{"compound": "Ru₂PtCuAl₂", "space_group": "P4/mmm, No. 123", "method": "r2SCAN+rVV10+SOC", "computed band gap Eg [eV]": 0.00}
{"compound": "YIrBi(101̄0) surface", "space_group": "P6̄2m, No. 189", "system": "film thickness 6.6 Å", "method": "MS0", "computed band gap Eg [eV]": 0.00}
{"compound": "CoRe₂O₈", "space_group": "P3̄m1, No. 164", "system": "isolated sheet, number of layers: 2", "method": "PBEsol+DMFT", "computed band gap Eg [eV]": 1.96}
{"compound": "Hf6NiSe2", "space_group": "P-62m", "method": "BLYP", "computed band gap Eg [eV]": 0.00}
{"compound": "Ga₂AlNAs₂", "space_group": "Cm, No. 8", "method": "HSE06", "remark": "doubtful", "computed band gap Eg [eV]": 0.20}
{"compound": "Nb5Mn4Ru", "space_group": "P4/mmm", "system": "(110) surface, 6.5 Å film", "method": "PBEsol", "computed band gap Eg [eV]": 0.00}
{"compound": "Sc₄ZrTaCo₆", "space_group": "I4/mmm, No. 139", "method": "r2SCAN", "computed band gap Eg [eV]": 0.00}
{"compound": "Mn₄CoCu₇Al₄", "space_group": "P4̄3m, No. 215", "method": "r2SCAN", "computed band gap Eg [eV]": 0.00}
{"compound": "beta-Mn-type Mo₃Al₂C(001) surface", "system": "film thickness 3.4 Å", "method": "PBEsol", "computed band gap Eg [eV]": 0.00, "experiment": "bulk Mo3Al2C (β-Mn type, P4332): band gap = 0 eV (a metal, no gap)"}
{"compound": "RhPd₅(110) surface", "space_group": "P4/mmm, No. 123", "system": "film thickness 5.8 Å", "method": "HSE06", "computed band gap Eg [eV]": 0.00}
{"compound": "La₂Cu₃Si(101̄0) surface", "space_group": "P6₃/mmc, No. 194", "system": "film thickness 14.3 Å", "method": "r2SCAN", "computed band gap Eg [eV]": 0.00}
{"compound": "TiV₅Pt₂", "space_group": "P4̄m2, No. 115", "method": "HSE06", "computed band gap Eg [eV]": 0.00}
{"compound": "Sc₂Rh₄TlAl", "space_group": "P4/mmm, No. 123", "method": "HISS", "computed band gap Eg [eV]": 0.00}
{"compound": "TiCuAl", "space_group": "P-6m2", "method": "vdW-DF-C09", "computed band gap Eg [eV]": 0.00}
{"compound": "gamma′-Ni3Al", "space_group": "Pm-3m", "system": "(311) surface, 4.2 Å film", "method": "vdW-DF2", "computed band gap Eg [eV]": 0.00, "experiment": "bulk Ni3Al (Cu3Au type, Pm-3m): band gap = 0 eV (a metal, no gap)"}
{"compound": "SrH₂PbO₂Br₂(010) surface", "space_group": "Cm, No. 8", "system": "film thickness 8.1 Å", "method": "HSE06", "computed band gap Eg [eV]": 4.37}
{"compound": "MgPbSnSe₃(112̄0) surface", "space_group": "P3m1, No. 156", "system": "film thickness 8.3 Å", "method": "mTASK", "computed band gap Eg [eV]": 2.60}
{"compound": "IrRh₂Zn(100) surface", "space_group": "I4/mmm, No. 139", "system": "film thickness 5.7 Å", "method": "PBEsol", "computed band gap Eg [eV]": 0.00}
{"compound": "TaW(110) surface", "space_group": "Fd3̄m, No. 227", "system": "film thickness 4.5 Å", "method": "HSE06", "computed band gap Eg [eV]": 0.00}
{"compound": "Pt₃Ag₂", "space_group": "P3̄m1, No. 164", "method": "HSE06", "computed band gap Eg [eV]": 0.00}
{"compound": "SrMgPt2Si2", "space_group": "P-3m1", "system": "(10-10) surface, 11.0 Å film", "method": "PBEsol", "computed band gap Eg [eV]": 0.00}
{"compound": "Hg₃S₂Se", "space_group": "Cc, No. 9", "method": "HSE06", "computed band gap Eg [eV]": 0.18}
{"compound": "NbNi2Al", "space_group": "P4/mmm", "system": "(110) surface, 9.8 Å film", "method": "HSE06", "computed band gap Eg [eV]": 0.00, "experiment": "bulk NbNi2Al (Fm-3m): band gap = 0 eV (a metal, no gap)"}
{"compound": "Fe₄Co₃(0001) surface", "space_group": "R3̄m, No. 166", "system": "film thickness 17.0 Å", "method": "HSEsol", "computed band gap Eg [eV]": 0.00}